DFT (r2SCAN) gives ThGeO4 (I41/amd) a shear modulus of 56 GPa and a modulus of elasticity of 152 GPa.
DFT (r2SCAN) predicts that the (1 0 2) surface of Cu5Ge2Se7 (No. 5) has an E_vac − E_F of 5.27 eV.
DFT (r2SCAN) predicts that LiGdCu2As2 (No. 164) has a volume of 16.6 Å^3/atom.
r2SCAN+rVV10 gives BaSb2O6 (No. 162) a volume of 15.6 Å^3/atom. As measured, it has a volume of 15.59 Å³/atom (294 K, diffraction).
r2SCAN+rVV10 gives the (1 0 1) surface of CuIn3Al8Sb12 (No. 1) a surface energy γ of 0.67 J/m2.
hybrid DFT (HSE06) gives AgCu2SbSe4 (No. 121) a calculated band gap E_g of 0.28 eV.
DFT (r2SCAN) predicts that DyMn2Ge2 (I4/mmm) has a formation energy from the elements of -0.59 eV/atom.
DFT (r2SCAN) gives the (3 1 1) surface of ScB12 (No. 225) a surface energy γ of 2.91 J/m2.
DFT (r2SCAN) predicts that Zr2Co3Ge4 (Cmce) (no spin) has a theoretical density of 8.32 g cm⁻³, an atomization energy per atom of 5.04 eV/atom and a total DOS at the Fermi energy of 0.547 per eV per atom.
DFT (r2SCAN) gives PrCo12B6 (No. 166) a volume of 9.9 Å^3/atom.
r2SCAN+U+rVV10 gives spinel MnRh2O4 a net magnetic moment μ of 0.00 μB per atom.
r2SCAN+rVV10 predicts that the (2 0 -3) surface of In4Se3S2 (No. 12) has a surface energy γ of 0.30 J/m2.
r2SCANh gives Sr16Ge7O28(CO4) (No. 1) a calculated band gap E_g of 5.00 eV.
r2SCAN+rVV10 predicts that Na15Ba12WAs16 (P1) has a shear modulus of 20 GPa and a modulus of elasticity of 50 GPa.
hybrid DFT (HSE06) predicts that ZnBeSi2N4 (No. 7) has a minimum vertical separation between the two lowest conduction bands near the CBM (HSE06, up to 5 eV) of 0.83 eV.
DFT (PBEsol) predicts that Fe2B (No. 140) has a formation energy from the elements of -0.36 eV/atom. Experimentally, it has a formation enthalpy of -71.2 kJ/mol (tetragonal).